Calculated properties

LiLuO2 in I41/amd by r2SCAN -> electronic permittivity by r2SCAN 3.62
LuAP perovskite by r2SCAN -> electronic permittivity by r2SCAN 3.82
monoclinic Sr2LuSbO6 in #12 by r2SCAN -> electronic permittivity by r2SCAN 3.76
α-BaCu2S2 by r2SCAN -> electronic permittivity by r2SCAN 7.96
tetragonal RbHgCl3 in #123 by r2SCAN -> electronic permittivity by r2SCAN 3.50
tetragonal Tl4CdF6 in #139 by r2SCAN -> electronic permittivity by r2SCAN 3.83
monoclinic Na3AgBi2O6 in #5 by r2SCAN -> electronic permittivity by r2SCAN 5.40
orthorhombic CaAl2Se4 in #66 by r2SCAN -> electronic permittivity by r2SCAN 5.38
GaTaO4 in Pc by r2SCAN -> electronic permittivity by r2SCAN 4.90
trigonal AsSeI in #156 by r2SCAN -> electronic permittivity by r2SCAN 13.51
cubic LiMgAs in #216 by r2SCAN -> electronic permittivity by r2SCAN 6.80
K2ThCl6 in P-3 by r2SCAN -> electronic permittivity by r2SCAN 2.78
tetragonal LiAgI2 in #129 by r2SCAN -> electronic permittivity by r2SCAN 5.03
orthorhombic Al3PSe3 in #20 by r2SCAN -> electronic permittivity by r2SCAN 5.93
orthorhombic zinc hexafluorogermanate (ZnGeF6) in #34 by r2SCAN -> electronic permittivity by r2SCAN 2.05
beta-lutetium pyrosilicate by r2SCAN -> electronic permittivity by r2SCAN 3.10
RbNbF6 in Fm-3m by r2SCAN -> electronic permittivity by r2SCAN 1.69
tetragonal Mg2SiS4 in #121 by r2SCAN -> electronic permittivity by r2SCAN 3.90
orthorhombic Ba2PtH6 in #64 by r2SCAN -> electronic permittivity by r2SCAN 5.70
orthorhombic PtSiS in #29 by r2SCAN -> electronic permittivity by r2SCAN 13.48
hexagonal SrTh2O4(O2) in #194 by r2SCAN -> electronic permittivity by r2SCAN 4.04
braggite PdPt3S4 by r2SCAN -> electronic permittivity by r2SCAN 16.11
CsCuHfSe3 in Cmcm by r2SCAN -> electronic permittivity by r2SCAN 7.48
Ba12Cl5F19 in P-62m by r2SCAN -> electronic permittivity by r2SCAN 2.61
Rb2CuInCl6 in Fm-3m by r2SCAN -> electronic permittivity by r2SCAN 5.09
rhombohedral Pb2Mg(BO3)2 in #166 by r2SCAN -> electronic permittivity by r2SCAN 4.81
hexagonal Ga2SeS in #186 by r2SCAN -> electronic permittivity by r2SCAN 6.33; vs measured: Ga2SeS (alloy, P63/mmc): electronic permittivity = 6.21 (single-oscillator fit of optical refractive index)
cubic zirconia by r2SCAN -> electronic permittivity by r2SCAN 5.32; vs measured: electronic permittivity = 4.8 (cubic)
CsK2Au3Bi2 in R-3m by r2SCAN -> electronic permittivity by r2SCAN 10.43
monoclinic LaICl3 in #11 by r2SCAN -> electronic permittivity by r2SCAN 3.74
rhombohedral CaLaH5 in #160 by r2SCAN -> electronic permittivity by r2SCAN 5.41
tetragonal copper(I) vanadate (Cu3VO4) in #121 by r2SCAN -> electronic permittivity by r2SCAN 10.05